{"formula": "Fe2HfO6Pb", "sg": "R32, #155", "case": "in the BaFe2HfO6 lattice", "xc": "PBEsol", "remark": "doubtful", "electron spin polarization in an energy window around EF [%]": -62.50}
{"formula": "platinum ditelluride", "sg": "P-3m1, #164", "xc": "optB88-vdW", "volume [A^3/atom]": 25.9, "measured": "volume 24.43 Å³/atom (diffraction)"}
{"formula": "Mn3Ni4Pd", "sg": "Cmmm, #65", "xc": "LDA", "highest spin magnetic moment among all atomic sites [μ_B]": 3.375}
{"formula": "CuSbF4", "sg": "Cmmm", "case": "at 6 GPa", "xc": "PBEsol", "unit-cell parameter a [Å]": 6.745, "cell length c [Å]": 3.694, "mass density [g/cc]": 5.306, "mean nearest-neighbor separation [Å]": 2.045, "largest Cu–ligand distance in the first coordination shell [Å]": 2.236, "relative volume change [%]": -7.520}
{"formula": "GeO6Si2", "sg": "C2, #5", "case": "uniaxial strain ∥ [001]: -1.6%", "xc": "PBE", "effective mass of electrons [m0]": 0.54}
{"formula": "BiO7RbV2", "sg": "Pmc21, #26", "xc": "PBE+U", "volume [A^3/atom]": 13.9}
{"formula": "ordered Mg0.5Zn0.5SnO3", "sg": "R3, #146", "case": "biaxially strained by +1.5% in the (0001) plane", "xc": "MACE-MPA-0 (machine-learned potential)", "volume [A^3/atom]": 12.0}
{"formula": "CuGeMg2", "sg": "F-43m, #216", "xc": "PET-OMat-S (machine-learned potential)", "formation energy [eV/atom]": 0.05}
{"formula": "ordered CoGe0.25Si0.75", "sg": "R3, #146", "case": "biaxially strained by +1.5% in the (0001) plane", "xc": "r²SCAN", "E_strain [meV atom⁻¹]": 6.232, "mean in-plane normal stress in the tension-positive convention [GPa]": 6.035}
{"formula": "As4CZr4", "sg": "I4/mmm, #139", "case": "at 1.5 GPa", "xc": "PBEsol", "volume [A^3/atom]": 25.2}
{"formula": "ordered Mg0.125Zn0.875S0.75Se0.25", "sg": "P3m1, #156", "xc": "PET-MAD-S 1.6 (machine-learned potential)", "formation energy [eV/atom]": -1.05}
{"formula": "AlBN2", "sg": "P3m1", "case": "at 2 GPa", "xc": "GW (G₀W₀@PBE)", "calculated E_gap [eV]": 5.52}